First-principles data

Calculations on orthorhombic BaZnOS (barium zinc oxysulfide) [#63] with HSE06 hybrid DFT yield a volume of 20 Å3/atom. Measurements on BaZnOS (Cmcm) find a volume of 19.47 Å³/atom (240 K, diffraction).
With HSE06 hybrid DFT, we obtain for CoCO3 [R-3c] a volume of 9 Å3/atom. In experiments on it, the volume is 9.37 Å³/atom (diffraction).
With r2SCAN meta-GGA, we obtain for orthorhombic Na2SiO3 (sodium metasilicate) [#36] a volume of 13 Å3/atom. Measurements on it find a volume of 12.58 Å³/atom (diffraction).
With r2SCAN meta-GGA, we obtain for alpha-phosphorus sesquisulfide [#62] a volume of 27 Å3/atom. Experiment gives it a volume of 24.29 Å³/atom (diffraction).